MACE-MPA-0 (machine-learned potential) gives InTe (Fm-3m, cubic) a polycrystalline longitudinal sound velocity of 2.942 km/s, a speed of sound (shear waves, polycrystal) of 1.524 km/s and a θ_D from the mean sound velocity of 161.3 K. As measured, InTe (I4/mcm) has a Debye temperature of 169 K (single crystal, calorimetric, T^3 term of the specific heat).
MEAM (force field) predicts that L12 Ni3Pd has a polycrystalline longitudinal sound velocity of 5.487 km/s, a speed of sound (shear waves, polycrystal) of 2.846 km/s and a θ_D from the mean sound velocity of 413.0 K.
GGA-PBEsol predicts that BaLiAgGeSe4 (I-4, tetragonal) has a polycrystalline longitudinal sound velocity of 3.411 km/s, a speed of sound (shear waves, polycrystal) of 1.770 km/s and a θ_D from the mean sound velocity of 200.9 K.
PET-OMat-S (machine-learned potential) predicts that ordered Al0.75In0.25N (P-43m, cubic) has a polycrystalline longitudinal sound velocity of 8.346 km/s, a speed of sound (shear waves, polycrystal) of 4.791 km/s and a θ_D from the mean sound velocity of 695.0 K.
GGA-PBEsol gives Fe2PtPd (Pmmm, orthorhombic) a polycrystalline longitudinal sound velocity of 5.174 km/s, a speed of sound (shear waves, polycrystal) of 2.779 km/s and a θ_D from the mean sound velocity of 389.6 K.
WC predicts that Li8Se3S (Pm-3m) has a polycrystalline longitudinal sound velocity of 5.226 km/s, a speed of sound (shear waves, polycrystal) of 3.200 km/s and a θ_D from the mean sound velocity of 406.1 K.
GGA-PBEsol gives zinc-blende InP (F-43m) a polycrystalline longitudinal sound velocity of 4.777 km/s, a speed of sound (shear waves, polycrystal) of 2.591 km/s and a θ_D from the mean sound velocity of 292.8 K. In the lab, it shows a longitudinal speed of sound of 5.13 km/s (zincblende, 300 K), a transverse speed of sound of 3.103 km/s (zincblende, 300 K, one of two shear modes) and a Debye temperature of 424 K (zincblende, 200 K, calorimetric).
LDA predicts that Ba2ZrTaO6 (Fm-3m) has a polycrystalline longitudinal sound velocity of 6.510 km/s, a speed of sound (shear waves, polycrystal) of 3.643 km/s and a θ_D from the mean sound velocity of 503.8 K.
r²SCAN predicts that Cu3Au-type Ag3Au has a polycrystalline longitudinal sound velocity of 3.529 km/s, a speed of sound (shear waves, polycrystal) of 1.555 km/s and a θ_D from the mean sound velocity of 202.0 K.
GGA-PBE predicts that ordered Ta0.25Nb0.75 (Fm-3m, cubic) has a polycrystalline longitudinal sound velocity of 4.682 km/s, a speed of sound (shear waves, polycrystal) of 1.966 km/s and a θ_D from the mean sound velocity of 251.8 K.
MACE-MPA-0 (machine-learned potential) gives Sn3Si8Ge (P31m, trigonal) a polycrystalline longitudinal sound velocity of 5.496 km/s, a speed of sound (shear waves, polycrystal) of 2.949 km/s and a θ_D from the mean sound velocity of 338.8 K.
GGA-PBEsol gives Ti4Pt4SiGe3 (P-43m, cubic) a polycrystalline longitudinal sound velocity of 5.131 km/s, a speed of sound (shear waves, polycrystal) of 2.602 km/s and a θ_D from the mean sound velocity of 337.0 K.
MACE-MPA-0 (machine-learned potential) predicts that GeCSi14 (Pm, monoclinic) has a polycrystalline longitudinal sound velocity of 7.325 km/s, a speed of sound (shear waves, polycrystal) of 4.183 km/s and a θ_D from the mean sound velocity of 516.2 K.
GGA-PBE gives rock-salt PbSe (Fm-3m) a polycrystalline longitudinal sound velocity of 3.220 km/s, a speed of sound (shear waves, polycrystal) of 1.833 km/s and a θ_D from the mean sound velocity of 195.0 K. Experiment gives it a longitudinal speed of sound of 3200 m/s, or 3.2 km/s (300 K, ultrasonic pulse-echo), a transverse speed of sound of 1750 m/s (300 K, ultrasonic pulse-echo) and a Debye temperature of 138 K (200 K, calorimetric).
RPBE+D3 gives AlSb a polycrystalline longitudinal sound velocity of 4.718 km/s, a speed of sound (shear waves, polycrystal) of 2.681 km/s and a θ_D from the mean sound velocity of 286.6 K. Experiment gives it a longitudinal speed of sound of 4.91 km/s, a transverse speed of sound of 2.84 km/s and a Debye temperature of 292 K (zincblende, 300 K).
PET-MAD-S 1.6 (machine-learned potential) predicts that InGaAl3Sb5 (Cm) has a polycrystalline longitudinal sound velocity of 4.155 km/s, a speed of sound (shear waves, polycrystal) of 2.307 km/s and a θ_D from the mean sound velocity of 245.1 K.